First-principles data

Within PBE, Mg4GeSiO8 (#12) (using the Mg4SnSiO8 cell parameters) is found to have a min. optical phonon freq. at Γ (imag. as negative) of 99.43 cm-1, an average high-frequency dielectric constant of 3.327 and a directionally averaged long-wavelength refractive index of 1.824.
fluorite-type LuH2 (Fm-3m) (-2% biaxial strain in the (001) plane) was studied in PBEsol, where its min. optical phonon freq. at Γ (imag. as negative) equals 1026 cm-1.
GaAlNP (#6) was studied in PBE, where its min. optical phonon freq. at Γ (imag. as negative) equals 59.07 cm-1.
A sheet of titanium disulfide (using the SnS2 cell parameters) was studied in PBEsol (remark: doubtful), where its min. optical phonon freq. at Γ (imag. as negative) equals -54.77 cm-1.
Within SevenNet-0+D3(BJ) (machine-learned potential), InAlAsSb (Pmm2) (+1.5% biaxial strain in the (100) plane, other dimensions held) is found to have a min. optical phonon freq. at Γ (imag. as negative) of 72.24 cm-1.
WSnLi2O6 (#83) was studied in PET-OMAD-S (machine-learned potential), where its min. optical phonon freq. at Γ (imag. as negative) equals -198.7 cm-1.
TaMo (Cmmm) (+1.2% shear strain between [100] and [010]) was studied in PBE, where its min. optical phonon freq. at Γ (imag. as negative) equals 166.8 cm-1.
Within r²SCAN, w-BN (P63mc) is found to have a min. optical phonon freq. at Γ (imag. as negative) of 487.3 cm-1 and an average high-frequency dielectric constant of 4.465. In experiments on BN (F-43m), the electronic permittivity is 4.5.
VTi2Hf2N5 (#166) was studied in PET-OMAD-S (machine-learned potential), where its min. optical phonon freq. at Γ (imag. as negative) equals 102.0 cm-1.
Within MACE-MPA-0+D3(BJ) (machine-learned potential), K8SeO3 (#221) is found to have a min. optical phonon freq. at Γ (imag. as negative) of -43.43 cm-1.
Mo5Ti3 (#12) was studied in PET-MAD-S 1.6 (machine-learned potential), where its min. optical phonon freq. at Γ (imag. as negative) equals 131.1 cm-1.
hafnium ditelluride (#164) (ε_biax = -1% in the (0001) plane) was studied in rev-vdW-DF2, where its min. optical phonon freq. at Γ (imag. as negative) equals 93.57 cm-1.
Within rigid-ion Morse (force field), TiSiO4 (P-6m2) (+3% uniaxial strain along [1-100], other dimensions held) is found to have a min. optical phonon freq. at Γ (imag. as negative) of 38.07 cm-1.
GaInO3 (#148) (ε_biax = +2% in the (0001) plane) was studied in PBE, where its min. optical phonon freq. at Γ (imag. as negative) equals 120.8 cm-1.
Within PBEsol, quartz (silica) (#154) is found to have a min. optical phonon freq. at Γ (imag. as negative) of 121.4 cm-1 and an average high-frequency dielectric constant of 2.481. Experimentally, it has an electronic permittivity of 2.4 (α-quartz).
Mg2LaCo9 (R-3m) was studied in PET-OMat-S (machine-learned potential), where its min. optical phonon freq. at Γ (imag. as negative) equals 55.00 cm-1.
Within MEAM (force field), MnCo3 (#221) is found to have a min. optical phonon freq. at Γ (imag. as negative) of 182.2 cm-1.
Within PBE, TiSi2 (Fm-3m) is found to have a min. optical phonon freq. at Γ (imag. as negative) of 187.7 cm-1.
Al2NP (#156) (ε_biax = -2% in the (0001) plane) was studied in PET-MAD-S 1.6 (machine-learned potential), where its min. optical phonon freq. at Γ (imag. as negative) equals 169.6 cm-1.
Within GFN1-xTB (tight binding), ordered Sn0.625Si0.375 (#215) is found to have a min. optical phonon freq. at Γ (imag. as negative) of -25.08 cm-1.
CdPTe3 (#12) was studied in PET-OMAD-S+D3(BJ) (machine-learned potential), where its min. optical phonon freq. at Γ (imag. as negative) equals -34.58 cm-1.
Within PET-MAD-S 1.6 (machine-learned potential), LiBeBi (P63/mmc) is found to have a min. optical phonon freq. at Γ (imag. as negative) of -90.75 cm-1.
Within EAM (force field), Al3MoTi4 (#8) (remark: doubtful) is found to have a min. optical phonon freq. at Γ (imag. as negative) of 64.65 cm-1.
GaInPSb (#25) (ε_biax = +2.4% in the (100) plane) was studied in SevenNet-l3i5+D3(BJ) (machine-learned potential), where its min. optical phonon freq. at Γ (imag. as negative) equals 71.45 cm-1.
Al4P2AsSb (Pmm2) (-1% uniaxial strain along [010]) was studied in PBEsol, where its min. optical phonon freq. at Γ (imag. as negative) equals 65.76 cm-1.
Within SevenNet-l3i5 (machine-learned potential), cuprous aluminate (#160) is found to have a min. optical phonon freq. at Γ (imag. as negative) of 96.97 cm-1.
Within GFN1-xTB (tight binding), Al3Ga3NP5 (#8) is found to have a min. optical phonon freq. at Γ (imag. as negative) of 74.41 cm-1.
tetragonal rutile tin dioxide (ε_biax = +0.8% in the (001) plane) was studied in rigid-ion Morse (force field), where its min. optical phonon freq. at Γ (imag. as negative) equals 170.2 cm-1.
Within PBE+D3(BJ), CuGaS2 (P4/mmm) (-0.8% uniaxial strain along [001]) is found to have a min. optical phonon freq. at Γ (imag. as negative) of 68.21 cm-1.
titanium monosilicide (#65) was studied in MACE-MPA-0 (machine-learned potential), where its min. optical phonon freq. at Γ (imag. as negative) equals 147.9 cm-1.
Sb2Te3 (R-3m) (+1% biaxial strain in the (0001) plane) was studied in PBE+D3(BJ), where its min. optical phonon freq. at Γ (imag. as negative) equals 52.19 cm-1.
Within PET-OMat-S (machine-learned potential), NiPd2RuSi2 (#156) is found to have a min. optical phonon freq. at Γ (imag. as negative) of 87.05 cm-1.